DFT results

crystal; space group; system; functional; result; experiment
C2 Hf1 Si1; P3m1, #156; +2% uniaxial strain parallel to [0001]; DFT (PBEsol); "cell length a 3.333 Å; cell parameter along the c axis 5.424 Å; density 7.340 g cm⁻³; average nearest-neighbor distance 1.952 Å; min. Hf–1NN distance 2.078 Å; maximum first-shell Hf–neighbour separation r_max 2.242 Å"; -
BiVSe₄ (bismuth vanadium selenide); P6̄m2, #187; +1.5% equibiaxial strain in (0001); PBE+D3(BJ); "cell length a 3.553 Å; cell parameter along the c axis 12.81 Å; density 6.826 g cm⁻³; average nearest-neighbor distance 2.720 Å; min. Se–1NN distance 2.555 Å; maximum first-shell Se–neighbour separation r_max 2.885 Å"; -
Ni-Ag-Al compound NiAgAl₂; R3m, #160; -3% equibiaxial strain in (0001); DFT (PBE); "cell length a 2.767 Å; cell parameter along the c axis 26.19 Å; density 6.324 g cm⁻³; average nearest-neighbor distance 2.593 Å; min. Ni–1NN distance 2.426 Å; maximum first-shell Ni–neighbour separation r_max 2.426 Å"; -
Gd3Al5SnO14; P321; -; PBE+U; "cell length a 8.044 Å; cell parameter along the c axis 5.047 Å"; -
Ge1 O8 Sn3; C2/m, #12; -3% uniaxial strain parallel to [100]; DFT (PBE); "cell length a 9.156 Å; lattice parameter b 6.354 Å; cell parameter along the c axis 4.843 Å; density 6.562 g cm⁻³; average nearest-neighbor distance 1.986 Å; min. Sn–1NN distance 2.046 Å"; -
Sn6SSe2Te3; C2/m; -; DFT (PBEsol); "cell length a 7.463 Å; lattice parameter b 12.93 Å; cell parameter along the c axis 7.419 Å; density 6.329 g cm⁻³; average nearest-neighbor distance 2.974 Å; conventional unit cell angle β 109.6 deg"; -
In-Cu compound In₂Cu; Fm3̄m, #225; -; DFT (PBEsol); "cell length a 6.261 Å; density 7.934 g cm⁻³; average nearest-neighbor distance 2.711 Å; min. In–1NN distance 2.711 Å; maximum first-shell In–neighbour separation r_max 2.711 Å"; -
C3 Nb1 Si2; I4̄m2, #119; -3% uniaxial strain parallel to [001]; r2SCAN meta-GGA; "cell length a 3.199 Å; cell parameter along the c axis 13.54 Å; density 4.434 g cm⁻³; average nearest-neighbor distance 1.928 Å; min. C–1NN distance 1.895 Å; maximum first-shell C–neighbour separation r_max 2.070 Å"; -
InGaSTe; Pm; -; DFT (PBE); "cell length a 6.115 Å; lattice parameter b 4.090 Å; cell parameter along the c axis 9.932 Å; density 4.603 g cm⁻³; average nearest-neighbor distance 2.552 Å; conventional unit cell angle β 91.33 deg"; -
Sn2PbSi; Pmm2; +0.75% uniaxial strain along [010]; DFT (PBEsol); "cell length a 4.447 Å; lattice parameter b 4.544 Å; cell parameter along the c axis 6.387 Å; density 6.082 g cm⁻³; average nearest-neighbor distance 2.706 Å; min. Pb–1NN distance 2.711 Å"; -
Co-Cu compound Co₂Cu; I4/mcm, #140; -; DFT (PBE); "cell length a 5.601 Å; cell parameter along the c axis 4.554 Å; density 8.434 g cm⁻³; average nearest-neighbor distance 2.250 Å; min. Co–1NN distance 2.237 Å; maximum first-shell Co–neighbour separation r_max 2.441 Å"; -
hexagonal BaTiO₃; P6₃/mmc, #194; -2% equibiaxial strain in (0001); DFT (PBE); "cell length a 5.659 Å; cell parameter along the c axis 14.22 Å; density 5.889 g cm⁻³; average nearest-neighbor distance 2.142 Å; min. O–1NN distance 1.955 Å; maximum first-shell O–neighbour separation r_max 2.006 Å"; "unstrained BaTiO3 (6-layer polytype, P63/mmc): a = 5.724, c = 13.965 Å; unstrained BaTiO3 (hexagonal, P63/mmc): density = 5.806 g/cm³"
gamma-Li₃AsO₄; -; -; DFT (PBE); "cell length a 10.89 Å; lattice parameter b 6.343 Å; cell parameter along the c axis 5.146 Å; density 2.984 g cm⁻³; average nearest-neighbor distance 1.813 Å; min. As–1NN distance 1.719 Å"; a = 10.76 Å (X-ray powder diffraction, on the paper's own axes), density = 3.07 g/cm³ (orthorhombic)
Co-Ag-Al compound CoAgAl₂; P4/mmm, #123; -; DFT (PBEsol); "cell length a 2.849 Å; cell parameter along the c axis 6.706 Å; density 6.732 g cm⁻³; average nearest-neighbor distance 2.540 Å; min. Co–1NN distance 2.450 Å; maximum first-shell Co–neighbour separation r_max 2.450 Å"; -
Fe; I4/mmm, #139; +1% equibiaxial strain in (001); DFT (PBE); "cell length a 2.443 Å; cell parameter along the c axis 3.651 Å; density 8.512 g cm⁻³; average nearest-neighbor distance 2.443 Å; min. Fe–1NN distance 2.443 Å; maximum first-shell Fe–neighbour separation r_max 2.513 Å"; unstrained Fe (bcc, Im-3m): density = 7.874 g/cm³ (293 K)
Sr-Hf-Al compound Sr₃Hf₃Al₁₆; C2/m, #12; -2% equibiaxial strain in (001); DFT (PBE); "cell length a 27.30 Å; lattice parameter b 4.402 Å; cell parameter along the c axis 7.506 Å; density 4.548 g cm⁻³; average nearest-neighbor distance 2.701 Å; min. Al–1NN distance 2.508 Å"; -
CrN (chromium nitride); I4/mmm, #139; at a pressure of 2.5 GPa; DFT (PBEsol); "cell length a 2.875 Å; cell parameter along the c axis 4.047 Å; density 6.551 g cm⁻³; average nearest-neighbor distance 2.023 Å; min. N–1NN distance 2.023 Å; maximum first-shell N–neighbour separation r_max 2.033 Å"; CrN (B1, Fm-3m) at ambient pressure: density = 6.1 g/cm³ (X-ray density)
C2 I2 La1 Y1; Cm, #8; +2.4% equibiaxial strain in (001); PBE+D3(BJ); "cell length a 7.560 Å; lattice parameter b 4.064 Å; cell parameter along the c axis 10.38 Å; density 5.272 g cm⁻³; average nearest-neighbor distance 2.311 Å; min. La–1NN distance 2.507 Å"; -
BaSnHf₂O₆ (barium tin hafnium oxide); Pmm2, #25; -0.8% equibiaxial strain in (001); r2SCAN meta-GGA; "cell length a 4.111 Å; lattice parameter b 8.219 Å; cell parameter along the c axis 4.194 Å; density 8.309 g cm⁻³; average nearest-neighbor distance 2.144 Å; min. O–1NN distance 1.991 Å"; -
Sc-Ta-Al compound ScTaAl₂; Pmn2₁, #31; +1% equibiaxial strain in (001); DFT (PBEsol); "cell length a 3.807 Å; lattice parameter b 7.536 Å; cell parameter along the c axis 5.171 Å; density 6.266 g cm⁻³; average nearest-neighbor distance 2.651 Å; min. Ta–1NN distance 2.692 Å"; -
Zr-Ti compound ZrTi; Pm3̄m, #221; at a pressure of 10 GPa; DFT (PBE); "cell length a 3.317 Å; density 6.327 g cm⁻³; average nearest-neighbor distance 2.873 Å; min. Ti–1NN distance 2.873 Å; maximum first-shell Ti–neighbour separation r_max 2.873 Å; relative change in volume ΔV/V_0 -8.646 %"; -
CsRbCl₂ (cesium rubidium chloride); P4/mmm, #123; -; DFT (PBEsol); "cell length a 5.644 Å; cell parameter along the c axis 3.991 Å; density 3.779 g cm⁻³; average nearest-neighbor distance 3.456 Å"; -
fluorite-type CoSi₂; -; -; r2SCAN meta-GGA; "cell length a 5.314 Å; density 5.096 g cm⁻³; average nearest-neighbor distance 2.301 Å; min. Co–1NN distance 2.301 Å; maximum first-shell Co–neighbour separation r_max 2.301 Å"; a = 5.364 Å (cubic), density = 4.92 g/cm³ (CaF2 type)
PbSc₂ZrO₆ (lead scandium zirconium oxide); R32, #155; at a pressure of 4 GPa; DFT (PBEsol); "cell length a 5.614 Å; cell parameter along the c axis 13.54 Å; density 6.525 g cm⁻³; average nearest-neighbor distance 2.043 Å; min. Sc–1NN distance 2.015 Å; maximum first-shell Sc–neighbour separation r_max 2.141 Å"; -
InGaCuO₄ (indium gallium copper oxide); R3m, #160; -1.5% uniaxial strain parallel to [112̄0]; DFT (PBE); "cell length a 3.435 Å; cell parameter along the c axis 24.99 Å; density 6.158 g cm⁻³; average nearest-neighbor distance 1.996 Å; min. Cu–1NN distance 1.981 Å; maximum first-shell Cu–neighbour separation r_max 2.180 Å"; -
Ag1 H4 Na3 O4; Cm, #8; -; DFT (PBEsol); "cell length a 10.88 Å; lattice parameter b 6.947 Å; cell parameter along the c axis 3.388 Å; density 3.269 g cm⁻³; average nearest-neighbor distance 1.428 Å; conventional unit cell angle β 103.7 deg"; -
SnO₂ (tin oxide); P3₂21, #154; -; DFT (PBEsol); "cell length a 5.227 Å; cell parameter along the c axis 6.257 Å; density 5.071 g cm⁻³; average nearest-neighbor distance 1.957 Å; closest interatomic contact involving tin 1.957 Å"; SnO2 (tetragonal, hexagonal or orthorhombic): density = 6.95 g/cm³
InGaN2; R3m; -; r2SCAN meta-GGA; "cell length a 3.360 Å; cell parameter along the c axis 16.59 Å; density 6.531 g cm⁻³; average nearest-neighbor distance 1.997 Å"; -
Ge2 N8 Si3 Sn1; Pm, #6; +2% uniaxial strain parallel to [001]; DFT (PBE); "cell length a 7.916 Å; lattice parameter b 3.062 Å; cell parameter along the c axis 8.231 Å; density 4.429 g cm⁻³; average nearest-neighbor distance 1.793 Å; min. Ge–1NN distance 1.832 Å"; -
Cd1 Cu2 S2 Sn1 Te2; Fmm2, #42; +1% equibiaxial strain in (001); DFT (PBEsol); "cell length a 8.352 Å; lattice parameter b 8.361 Å; cell parameter along the c axis 11.44 Å; density 5.634 g cm⁻³; average nearest-neighbor distance 2.431 Å; min. Sn–1NN distance 2.506 Å"; -
CuInSe₂ (copper indium selenide); R3m, #160; +2% uniaxial strain parallel to [112̄0]; DFT (PBEsol); "cell length a 4.063 Å; cell parameter along the c axis 19.93 Å; density 5.791 g cm⁻³; average nearest-neighbor distance 2.453 Å; min. Cu–1NN distance 2.396 Å; maximum first-shell Cu–neighbour separation r_max 2.484 Å"; unstrained CuInSe2 (chalcopyrite, I-42d): density = 5.77 g/cm³
Ba-Al compound BaAl₄; I4/mmm, #139; -1.5% uniaxial strain parallel to [001]; r2SCAN meta-GGA; "cell length a 4.579 Å; cell parameter along the c axis 11.16 Å; density 3.480 g cm⁻³; average nearest-neighbor distance 2.854 Å; min. Ba–1NN distance 3.503 Å; maximum first-shell Ba–neighbour separation r_max 3.610 Å"; "unstrained BaAl4 (BaAl4 type, I4/mmm): a = 4.566 Å; unstrained BaAl4 (I4/mmm): density = 3.54 g/cm³ (X-ray density)"